Q: What does DFT-r2SCAN give for a Zn atom (bonded to 4 O; 3.71 Å from the defect) at interstitial H (charge -1; as a hydroxyl; nearest metals Zn at 2.3 Å, Ga at 2.5 Å, Ga at 2.5 Å, Zn at 2.6 Å and Zn at 2.8 Å) in amorphous phase of In-Ga-Zn-O with 2:1:2 cation stoichiometry (remark: not checked against measurements; a learned potential made the glass; metals trap two of the electrons, and in HSE06 such forms are almost never as stable as charge +1; without the cell's charged background, about 0.2 eV higher per unit of positive charge; with the core hole its sign may differ)?
A: The initial-state chemical shift of the Zn 1s binding energy from its mean in the defect-free film is -0.10 eV and the ΔE_B(Zn 1s, initial state) with respect to the same site in the defect-free cell is -0.09 eV.

Task: estimate the HSE06 on r²SCAN geometries result for V_Si at a 30° Shockley partial in silicon (Fd-3m) (Burgers vector 1/6⟨112⟩, line along ⟨110⟩, glide plane (111), core structure: glide set, with its core atoms paired along the line, one defect per 15.4 Å of line) (remark: the same calculation in r2SCAN missed its lab check).
Answer: defect–dislocation binding energy for q = 0, positive for attraction 1.83 eV and defect–dislocation binding energy for q = -1, positive for attraction 1.60 eV

Q: What does RPBE//rev-vdW-DF2 give for the reaction H2* → 2 H* on Ru(0001) precovered with 1.3 chd per nm² (1.59 nm² cell, chd: 1,3-cyclohexadiene) (remark: the search may have missed a lower arrangement of the layer)?
A: The energy barrier for the surface reaction from the adsorbed initial state is 0.13 eV, the reverse barrier height, E_b,rev, from products at infinite separation on the surface is 0.78 eV and the transition-state energy referenced to the vapor-phase reactant is -0.13 eV.

Q: What does RPBE on rescaled r²SCAN geometries give for an unsupported Ø 1.09 nm nanowire with [111] axial orientation, made of intermetallic PtAl (P213) (54 atoms per repeat, as Al27Pt27) (remark: this method missed its lab check on elements' work functions; partly reconstructed from the ideal cut)?
A: The work function is 4.32 eV.

Q: What does PBE0-D3(BJ)/SMD//B3LYP-D4 give for HF2⁻-induced Si–H bond rupture in SiH(SiH3)2-H (a molecular model of silicon) in aqueous media (no further explicit waters, etchant at 1 mol/L, associative path) (remark: this method missed its lab check; with so few waters the separated reactants lie too high, so the etchant seems too reactive)?
A: The Gibbs free energy barrier at 25 °C (largest rise from the reactants or any preceding minimum) is 83.4 kJ/mol and the per-bond log10 TST rate (rate in s⁻¹) for 1 M etchant at T = 25 °C is -1.8.

Q: What does DFT-PBEsol give for perovskite-phase BaTiO3 with Zr occupying 1 of the Ti sites in 8 formula units (stress-free) (remark: not checked against measurements)?
A: The ΔE vs. 0.875 BaTiO3 (perovskite) + 0.125 BaZrO3 (perovskite) is 7.2 meV per formula unit.

Experiment gives LiIrAl2 (Fm-3m) a = 6.006 Å (diffraction).
Task: estimate the DFT-r2SCAN result for intermetallic LiIrAl2 (Fm-3m).
Answer: lattice parameter along the a axis 6.0033 Å

Q: What does HSE06 on r²SCAN geometries give for a Zn atom (bonded to 4 O; 2.39 Å from the defect) at interstitial H (charge -1; as a hydroxyl; nearest metals Zn at 2.4 Å, Zn at 2.5 Å, In at 2.6 Å, Zn at 2.7 Å and In at 2.9 Å) in amorphous ternary oxide containing indium and zinc in a mole ratio of 1 to 5 (remark: such values missed their lab check; a learned potential made the glass; it may ionize in a larger cell; metals trap two of the electrons, and in HSE06 such forms are almost never as stable as charge +1)?
A: The ⁶⁷Zn quadrupole coupling C_Q (eQV_zz/h) is 15.7 MHz.

Q: What does DFT-r2SCAN give for a P dopant on an O site (P_{O}) in monoclinic hafnium oxide (P21/c) (threefold O site, charge +5, P relaxed off the site, like an interstitial beside a vacancy)?
A: The on-site IFC of P (softest axis) is 35.7 eV/Å², the on-site force constant of P along the intermediate principal axis is 39.5 eV/Å² and the on-site force constant of P along the stiffest direction is 48.6 eV/Å².

Q: What does RPBE//r²SCAN+rVV10 give for the etch step (*O)3Si(CH3) + H2O(g) → (*O)2Si(CH3)(OH) + *OH (H2O breaking the Si-O back bond) on α-cristobalite SiO2(101) at a single-silanol coverage of 4.9 groups/nm² (1.63 nm² cell) (remark: r2SCAN+rVV10 missed its lab check on barriers)?
A: The forward barrier from the adsorbed state is 2.15 eV, the barrier height relative to the separated reactants is 1.89 eV and the energy barrier for the reverse reaction is 1.49 eV.

Task: estimate the optB88-vdW//PBE0-D3(BJ) result for the gas-phase reaction SiF3CH3 → CH3F + SiF2 (remark: not checked against measurements).
Answer: ΔH_298K of reaction 374.0 kJ/mol

Q: What does r²SCAN+rVV10 give for an isolated slab with 6 metal-atom layers built from bulk P42/nmc Hf0.5Zr0.5O2 in the (110) orientation (indexed on a 3.6 × 3.6 × 5.2 Å cell, Hf and Zr in alternate planes, 1×2 cell, bare, held to its symmetry) (remark: the same calculation in HSE06 missed its lab check; keeps its phase only while its symmetry is held; the k-mesh can miss a band edge)?
A: The ionization energy (IE) from the bulk VBM to the mean vacuum level of the two faces is 8.50 eV.

Task: estimate the DFT-r2SCAN result for oxygen vacancy near the a-Al2O3/a-SiO2 interface (0.5 Å into the amorphous SiO2 from interface 1, at a site bonded to 1 Al + 1 Si) (remark: one site in one model; the same calculation in HSE06 missed its lab check).
Answer: effective U for charge state +1 -0.93 eV

Q: What does r²SCAN on r²SCAN+rVV10 geometries give for an O atom (in MoO2; bonded to Mo; accepting an H bond from O; one of 2 alike) of the adsorbed product of the step O-H* + O-MoO2Cl* → (O)2MoO2* + HCl (earlier: MoO2Cl2 binds at O-H and loses Cl as HCl) on amorphous InGaZnO4 with 6.9 OH groups/nm² (coverage 0.86 per nm²) (remark: one small patch, and a learned potential made the glass; the surface is metastable, as it has a lower form; the product may have lower forms)?
A: The ground-state Bader charge of O is -0.96 e, the Bader charge of O with the core hole (hole charge included) is -0.61 e and the gain in QTAIM electron population of the adsorbate due to the core hole (exaggerates the charge transfer) is 0.41.

Task: estimate the PBEsol on rescaled r²SCAN geometries result for Ar trapped at a vacancy of Cu in CuAl2 (I4/mcm) (Ar next to 11 Al and 3 Cu, one Al atom moved from its own site to a site of Cu, including the vacancy's formation, Ar taken from Ar gas, removed Cu referred to the pure element) (remark: not checked against measurements).
Answer: heat of solution without zero-point correction 5.30 eV and solution energy E_sol with r²SCAN ZPE 5.34 eV

Task: estimate the r²SCAN-D4//ωB97X-D3(BJ) result for the gas-phase dissociation CF3CN → CF3C + N (parent molecule: trifluoroacetonitrile) (remark: not checked against measurements).
Answer: BDE(0 K) 9.04 eV